DFT results

Task: estimate the HSE03+SOC result for ScTa5 (Cmmm).
Answer: mean atomic volume 18.8 Å³/atom

Task: estimate the TM result for hexagonal zirconium monoxide.
Answer: near-Fermi-level density of states (DOS, window half-width ≈ 0.2 eV) 0.033 states/eV per atom

Q: What does hybrid DFT (HSE06) give for Sn3SiGe4 (P-43m)?
A: The theoretical bandgap energy is 0.35 eV.

Q: What does DFT (r2SCAN) give for iron tetrafluoride (Cmmm) (+1.5% strain applied along the [100] axis) (remark: not the ground state)?
A: The net magnetic moment μ is 0.00 μB/atom.

Q: What does DFT (r2SCAN) give for Ba4CuZn (P4/mmm)?
A: The near-Fermi-level density of states (DOS, window half-width ≈ 0.2 eV) is 1.093 states/eV per atom.

Task: estimate the DFT (PBEsol) result for PtCuAl2 (I-4m2).
Answer: bulk modulus B0 170 GPa

Task: estimate the DFT (PBEsol) result for Mg6S5 (C2/m).
Answer: softest optical mode frequency at q = 0 (negative if unstable) 107.0 cm-1, mean electronic dielectric constant ε∞ 8.562, average lattice thermal conductivity at 300 K 4.199 W/(m K), κl,avg (300 K, no isotope scattering) 4.237 W/(m K) and n∞ (orientational average) 2.926

Q: What does r2SCAN+SOC give for HfTiTaN3 (I4mm)?
A: The near-Fermi-level density of states (DOS, window half-width ≈ 0.2 eV) is 0.331 states/eV per atom.

Task: estimate the DFT (r2SCAN) result for HfZr2SnC4 (P3m1).
Answer: directionally averaged hole effective mass (harmonic mean) 1.131 m₀

Task: estimate the hybrid DFT (HSE06) result for In2AlP2As (P-3m1).
Answer: theoretical bandgap energy 0.00 eV

Task: estimate the PET-MAD-S 1.6 (machine-learned potential) result for Bi2PS (R-3m) (remark: doubtful: it relaxed to a cell whose proportions differ from the given one's by over 8%; without LO-TO splitting).
Answer: highest optical phonon frequency at Γ 231 cm-1

Q: What does r2SCAN+D3(BJ) give for C4O6 (P21/c)?
A: The softest optical mode frequency at q = 0 (negative if unstable) is -165.4 cm-1.

Task: estimate the LC-ωPBE result for MoO3 (P63).
Answer: theoretical bandgap energy 9.36 eV
Experimentally, MoO3 (orthorhombic alpha-MoO3, Pnma) has a band gap of 3.2 eV.

Task: estimate the GFN1-xTB (tight binding) result for In4BP4As (I-4m2) (at 1 GPa) (remark: without LO-TO splitting).
Answer: highest optical phonon frequency at Γ 569 cm-1

Q: What does PBE0 give for NaTlFe2Te4 (C2)?
A: The largest on-site spin moment is 3.382 Bohr magnetons.

Q: What does MACE-MPA-0 (machine-learned potential) give for La3CuGe3 (Imm2) ((001) in-plane biaxial strain of -1%)?
A: The mean atomic volume is 24.7 Å³/atom.

Q: What does MS-PBEl give for RbCrS2 (R3m) ((10-10) in-plane biaxial strain of +1%)?
A: The largest on-site spin moment is 3.062 Bohr magnetons, the ΔE vs. the undeformed cell is 1.433 meV atom⁻¹ and the direction-averaged in-plane stress σip (positive for tension) is 1.128 GPa.

Q: What does DFT (PBEsol) give for Cs2NaLi3F6 (C2)?
A: The ω_max(Γ) of the simulation cell is 518.9 cm-1.

Q: What does PET-OMat-S (machine-learned potential) give for SnGe4SiN8 (R3m)?
A: The arithmetic mean of the Voigt and Reuss shear moduli is 153.7 GPa, the Young's modulus (Voigt–Reuss–Hill average) is 370.1 GPa, the elastic tensor component C11 is 441.7 GPa, the elastic tensor component C12 is 113.1 GPa, the elastic tensor component C13 is 77.98 GPa and the elastic tensor component C33 is 456.0 GPa.

Task: estimate the WC result for WNi3 (I4/mmm) (at 5 GPa).
Answer: mean atomic volume 11.4 Å³/atom

Task: estimate the SOGGA result for SrLa2S2H4 (I4/mmm) (remark: doubtful).
Answer: electron effective mass m* 0.98 m₀

Q: What does DFT (PBEsol) give for CsYS2O8 (P-3m1)?
A: The arithmetic mean of the Voigt and Reuss shear moduli is 6.68 GPa, the Young's modulus (Voigt–Reuss–Hill average) is 18.42 GPa, the elastic tensor component C11 is 65.69 GPa, the elastic tensor component C12 is 35.06 GPa and the elastic tensor component C13 is 11.25 GPa.

Task: estimate the DFT (PBEsol) result for MoPtO4 (I41md) (on the lattice of MnPtO4).
Answer: near-Fermi-level density of states (DOS, window half-width ≈ 0.4 eV) 0.528 states/eV per atom

Q: What does DFT (r2SCAN) give for CaTlSbBr2Cl4 (C2)?
A: The average distance d_avg from Cl to the 2 nearest atoms is 2.702 angstrom and the average distance d_avg from Br to the 2 nearest atoms is 2.867 angstrom.

Task: estimate the MACE-MPA-0 (machine-learned potential) result for TiWO5 (Amm2) (remark: without LO-TO splitting).
Answer: highest optical phonon frequency at Γ 799 cm-1

Task: estimate the SevenNet-l3i5 (machine-learned potential) result for La2Pt4ZnAg3 (C222) ((100) in-plane biaxial strain of +1%).
Answer: mean atomic volume 21.0 Å³/atom

Q: What does SevenNet-0 (machine-learned potential) give for BaAg2SnTe4 (I222)?
A: The E_form is -0.60 eV per atom.

Task: estimate the vdW-DF2 result for RuRh3 (Cmmm).
Answer: E_form 0.03 eV per atom

Q: What does hybrid DFT (HSE06) give for Rb3Cr3TeS5 (Cm)?
A: The ρ is 4.188 g/cm3, the mean NN distance is 2.660 angstrom, the lattice parameter a is 6.486 angstrom, the lattice parameter b is 11.23 angstrom, the c is 7.921 angstrom and the lattice parameter β (conventional cell) is 105.8 deg.

Q: What does hybrid DFT (HSE06) give for Ti4InC2As (P-6m2)?
A: The mean atomic volume is 14.0 Å³/atom.

Q: What does DFT (r2SCAN) give for CdHfN2 (I41/amd) (using the MgHfN2 cell parameters)?
A: The mean NN distance is 2.135 angstrom and the average distance from the Cd site to its 6 nearest neighbors is 2.299 angstrom.

Q: What does DFT (r2SCAN) give for Mg2AlNbO6 (Fm-3m)?
A: The E_form is -2.68 eV per atom.